Simulation summary

sodium tetrathioantimonate(001) (I-43m), 14.2 Å thick
functional: LDA
remark: doubtful: it includes the strain energy of another functional's geometry
surface energy: 0.41 J/m²

Sb2Te3 (R-3m), sheet, 3 layers
functional: r2SCAN
ionization energy: 4.58 eV

SnSiO4 (C2221)
functional: PBEsol
static dielectric constant: 5.5

Sn2Pb2Se3S (I4/mmm)
functional: PBE
remark: doubtful: it includes the strain energy of another functional's geometry
energy of mixing from SnPbSe2 and SnPbS2 in the P4/mmm structure: 3.914 meV/atom

potassium yttrium tetrafluoride(11-20) (R-3m), 10.1 Å thick
functional: PBEsol
theoretical smallest direct gap: 6.510 eV

monoclinic cobalt diarsenide(010), 5.8 Å thick
functional: PBEsol
ionization energy: 4.91 eV

wurtzite BP (P63mc)
functional: PET-OMat-S (machine-learned potential)
volume: 11.8 Å³ per atom
expt.: BP (F-43m): volume = 11.68 Å³/atom (diffraction)

WMoO6 (Pmn21)
functional: LDA
remark: doubtful: it includes the strain energy of another functional's geometry
formation energy: -2.34 eV per atom